Calculated properties

(110)-oriented L21 Co2MnSi surface, slab: large; RPBE; ΔE_Cl (RPBE) -1.472 eV
LaGaSn in Cmcm; r²SCAN+rVV10; volume 28 Å³/atom
Sm2Ir2Cd in Immm, #71; r2SCAN meta-GGA; bulk modulus B 110 GPa
Al5C3N in P6_3/mmc, #194; r2SCAN meta-GGA; volume 11 Å³/atom [measured: Al5C3N (P63mc): volume = 11.22 Å³/atom (diffraction)]
(10-1)-oriented Ba2SiTe4 surface in P2_1/m, #11; band alignment in G0W0 (on r²SCAN's bands); ionization energy (G0W0) 5.01 eV; electron affinity χ at the G_0W_0 level 2.67 eV
(101)-oriented Ge2BAs surface in I-42d, #122; r2SCAN meta-GGA; surface energy γ 1.3 J/m²
Zn4BeS5 in I-4, #82; HSE06 hybrid DFT; theoretical Eg^dir 3.87 eV
Fe3Co7 in C2/m, #12, dilute solid solution of phosphorus; r2SCAN meta-GGA; dilute heat of solution of P -0.50 eV; solution enthalpy ΔH_sol of P at the solid solubility limit 0.87 eV; lattice volume change per dissolved phosphorus atom -1.3 Å³